Computed values

When tetragonal ordered BaZr0.5Ti0.5O3 [P4/mmm] (at p = 4 GPa) is calculated with r²SCAN+SOC, the V/N is 13.5 Å³/atom. When rhombohedral Co1 Ir1 [R-3m] (ε_[11-20] = -0.8%, uniaxial) is calculated with DFT-PBE (remark: not the ground state), the density of states within about 0.2 eV of the Fermi energy is 1.423 states/eV per atom, the mean Fermi velocity ⟨vF⟩ is 3.826 10⁵ m/s, the spin polarisation in the vicinity of the Fermi level is -11.43 %, the maximum local spin moment is 1.512 μ_B, the total energy per atom referenced to zero strain is 1.171 meV per atom and the uniaxial stress σ (positive in tension) is -3.562 GPa. We ran DFT (LDA) on rhombohedral As1 B1 Ga1 P1 [R3m] (ε_[1-100] = +0.75%, uniaxial) and found that its V/N is 16.5 Å³/atom. When cubic Ba2 O6 Sn1 Ti1 [Fm-3m] is calculated with WC, the calculated band gap is 2.78 eV. When monoclinic B7 N8 Sc1 [Cm] (ε_[010] = +3%, uniaxial) is calculated with PBE+D3(BJ), the first-shell B bond distance (max.) is 1.655 Å and the average lateral strain is -0.556 %. When trigonal ordered In0.25Ga0.75Sb [P3m1] (-1.5% equibiaxial strain in (0001)) is calculated with DFT-PBEsol, the lattice strain Δd/d0 of the (0001) planes is 0.733 %. When monoclinic Cl2 V1 [C2/m] (-1% equibiaxial strain in (001)) is calculated with PBE+D3(BJ), the lattice parameter a is 5.768 Å, the unit cell dimension b is 3.545 Å, the unit cell dimension c is 5.872 Å, the density ρ is 3.373 g cm⁻³, the average nearest-neighbor distance is 2.441 Å and the shortest V nearest-neighbour distance is 2.441 Å. Measurements on unstrained Cl2 V1 (hexagonal, P-3m1) find a density of 3.09 g/cm³. When PtMoSe2Te2 [Pm] is calculated with r²SCAN+rVV10, the lattice parameter a is 5.846 Å, the unit cell dimension b is 3.640 Å, the unit cell dimension c is 6.784 Å, the density ρ is 8.115 g cm⁻³, the average nearest-neighbor distance is 2.563 Å and the angle β between the conventional lattice vectors a and c is 93.29 degrees. When trigonal Ga1 N3 Sc2 [P-3m1] is calculated with DFT (LDA), the Voigt–Reuss–Hill shear modulus is 127.2 GPa, the VRH Young's modulus is 322.0 GPa, the elastic tensor component C11 is 447.6 GPa, the elastic tensor component C12 is 140.3 GPa and the elastic tensor component C13 is 109.3 GPa. We ran vdW-DF-C09 on tetragonal ordered PbS0.2Te0.8 [I4/mmm] and found that its calculated band gap is 0.41 eV. We ran DFT (LDA) on tetragonal Cl2 Cu3 O4 Sr2 [I4/mmm] and found that its V/N is 16.0 Å³/atom. In the lab, Cl2 Cu3 O4 Sr2 (I4/mmm) shows a volume of 17.07 Å³/atom (diffraction). We ran DFT-PBEsol on tetragonal La3 N3 O4 Ti2 [I-4m2] (ε_[001] = -0.5%, uniaxial) and found that its directional harmonic mean hole mass ⟨1/mh*⟩⁻¹ is 0.554 m₀, its total energy per atom referenced to zero strain is 0.244 meV per atom and its uniaxial stress σ (positive in tension) is -1.083 GPa. When rhombohedral F6 Hg1 Pt1 [R-3m] (fixed PbPtF6 cell) is calculated with DFT-PBEsol, the calculated direct band gap is 0.358 eV. We ran WC on hexagonal Ga1 Sc2 [P63/mmc] and found that its density of states within about 0.2 eV of the Fermi energy is 1.417 states/eV per atom. We ran DFT-PBE on tetragonal N1 Ta1 Ti1 [P4/nmm] (-0.5% equibiaxial strain in (100)) and found that its V/N is 12.7 Å³/atom. We ran DFT-r2SCAN on LiAc4HgGe2 [R-3m] and found that its density of states within about 0.2 eV of the Fermi energy is 0.859 states/eV per atom.